Simulation summary

Ta3Hf2C3F [P-3m1] / r2SCAN+rVV10 / formation enthalpy: -1.26 eV atom⁻¹
Sn2InNa [P212121] / r2SCAN / V/N: 30.1 Å³ per atom
Li3Fe3Te2O12 [P1] / r2SCAN+U / magnetic moment per atom: 0.25 μ_B/atom
CdSrSiS4 [Ama2] / r2SCAN+rVV10 / theoretical density: 3.57 g/cm³ / ΔE vs. competing phases: -17 meV/atom / E_coh: 4.25 eV atom⁻¹ [expt.: CdSrSiS4 (orthorhombic): density = 3.559 g/cm³ (single crystal, calculated from X-ray cell)]
CoCl2·2H2O [C2/m] / r2SCAN / theoretical density: 2.51 g/cm³ / ΔE vs. competing phases: 1 meV/atom / E_coh: 3.53 eV atom⁻¹ [expt.: density = 2.477 g/cm³ (298 K, specific gravity 25/25 C)]
Tl3SbS3 [R3m] / PBE / calculated E_g (direct): 1.63 eV
PaLaN3 [C2/m] / r2SCAN / theoretical density: 8.84 g/cm³ / ΔE vs. competing phases: 97 meV/atom / E_coh: 6.50 eV atom⁻¹
AuSr2P [P21/m] / r2SCAN / V/N: 28.6 Å³ per atom
MnP-type tungsten monophosphide / PBE / shear elastic modulus: 119 GPa / elastic modulus (E): 303 GPa
Bi2MnGaO6 [P21/m] / a learned potential, on a structure that the potential relaxed and DFT didn't / volume of the MLFF-optimized structure without DFT optimization: 14.08 Å³ per atom / MLIP formation energy (MLIP-relaxed structure, no DFT relaxation): -1.593 eV atom⁻¹ / ML-potential decomposition energy (negative if stable, structure relaxed by the potential and not by DFT): 84 meV/atom
CrP2O6 [C2/c] / r2SCAN+U / magnetic moment per atom: 0.00 μ_B/atom
sodium triborate [P21] / r2SCAN+rVV10 / bulk modulus B_0: 93 GPa
Y4SrGe3 [P-6c2] / r2SCAN / magnetic moment per atom: 0.00 μ_B/atom
SnCaBa [P63/mmc] / r2SCAN / formation enthalpy: -0.73 eV atom⁻¹
LiCuS [Cmme] / r2SCANh / formation enthalpy: -0.89 eV atom⁻¹
BaGe6 [R-3c], compare: mixture / LDA / V_0 (LDA): 23.88 Å³ per atom / E_form calculated within the LDA: -0.148 eV atom⁻¹ [expt.: BaGe6 (Cmcm): volume = 22.73 Å³/atom (293 K, diffraction)]